- As2 Ga1 In2 N1 (P3m1): DFT (PBE) (remark: doubtful: the cell is unstable against strain in DFT) elastic constant C11 -13.07 GPa, elastic constant C12 129.6 GPa, elastic constant C13 39.51 GPa, elastic constant C33 127.7 GPa, elastic constant C44 19.64 GPa
- As1 B1 In1 Sb1 (R3m): PET-MAD-S 1.6 (machine-learned potential) (remark: doubtful: it relaxed to a cell whose proportions differ from the given one's by over 8%) elastic constant C11 134.9 GPa, elastic constant C12 57.09 GPa, elastic constant C13 7.41 GPa, elastic constant C33 66.39 GPa, elastic constant C44 -4.02 GPa
- Nb1 O4 Zr1 (P-4m2): MACE-MPA-0 (machine-learned potential) elastic constant C11 314.8 GPa, elastic constant C12 225.0 GPa, elastic constant C13 83.54 GPa, elastic constant C33 280.5 GPa, elastic constant C44 -35.99 GPa
- Al4 As5 Ga2 N1 (P3m1): DFT (PBEsol) (remark: doubtful: the cell is unstable against strain in DFT) elastic constant C11 23.93 GPa, elastic constant C12 159.1 GPa, elastic constant C13 42.73 GPa, elastic constant C33 166.0 GPa, elastic constant C44 32.21 GPa
- C2 Zr3 (P63/mmc): PET-MAD-S 1.6 (machine-learned potential) elastic constant C11 279.0 GPa, elastic constant C12 59.60 GPa, elastic constant C13 56.38 GPa, elastic constant C33 293.2 GPa, elastic constant C44 -32.18 GPa
- GeSnO4 (P-4m2): DFT (PBE) (remark: doubtful: the cell is unstable against strain in DFT) elastic constant C11 181.2 GPa, elastic constant C12 266.0 GPa, elastic constant C13 79.72 GPa, elastic constant C33 106.4 GPa, elastic constant C44 -31.68 GPa
- F1 Li2 (P-3m1), on the lattice of Ag2F: SevenNet-0 (machine-learned potential) elastic constant C11 29.64 GPa, elastic constant C12 10.53 GPa, elastic constant C13 2.95 GPa, elastic constant C33 -8.22 GPa, elastic constant C44 2.32 GPa
- InAlO3 (R3m): MACE-MPA-0+D3(BJ) (machine-learned potential) elastic constant C11 210.0 GPa, elastic constant C12 201.3 GPa, elastic constant C13 121.5 GPa, elastic constant C33 229.9 GPa, elastic constant C44 60.43 GPa
- In3 Pd1 (Pm-3m): DFT (PBEsol) elastic constant C11 96.65 GPa, elastic constant C12 65.52 GPa, elastic constant C44 -6.90 GPa
- Sc2AlSb3 (P-6m2): SevenNet-l3i5 (machine-learned potential) elastic constant C11 79.40 GPa, elastic constant C12 43.11 GPa, elastic constant C13 53.38 GPa, elastic constant C33 80.24 GPa, elastic constant C44 -14.39 GPa
- Ge1 Ti1 (F-43m): DFT-LDA (remark: doubtful: the cell is unstable against strain in DFT) elastic constant C11 56.38 GPa, elastic constant C12 75.13 GPa, elastic constant C44 -19.44 GPa
- Ba1 S3 Sn1 (P63/mmc): PET-OMat-S (machine-learned potential) elastic constant C11 71.67 GPa, elastic constant C12 25.66 GPa, elastic constant C13 9.86 GPa, elastic constant C33 99.66 GPa, elastic constant C44 -59.05 GPa
- Li2 Pb1 Si1 (P63/mmc): MACE-MPA-0 (machine-learned potential) (remark: doubtful: the cell is unstable against strain in DFT) elastic constant C11 31.34 GPa, elastic constant C12 73.93 GPa, elastic constant C13 8.52 GPa, elastic constant C33 56.07 GPa, elastic constant C44 3.51 GPa
- Cu3Co (P4/mmm): PET-OMat-S (machine-learned potential) elastic constant C11 285.6 GPa, elastic constant C12 19.34 GPa, elastic constant C13 137.1 GPa, elastic constant C33 215.9 GPa, elastic constant C44 97.04 GPa
- Heusler FeNi2Si (Fm-3m): SevenNet-l3i5 (machine-learned potential) elastic constant C11 132.5 GPa, elastic constant C12 173.1 GPa, elastic constant C44 48.76 GPa
- cubic gallium antimonide: CHGNet 0.3.0+D3(BJ) (machine-learned potential) elastic constant C11 43.92 GPa, elastic constant C12 45.08 GPa, elastic constant C44 -8.22 GPa [experimental value: C11 = 88.87 GPa (single crystal, 293 K, ultrasonic), C12 = 40.4 GPa (cubic, 298 K), C44 = 43.16 GPa (298 K, ultrasonic wave velocities)]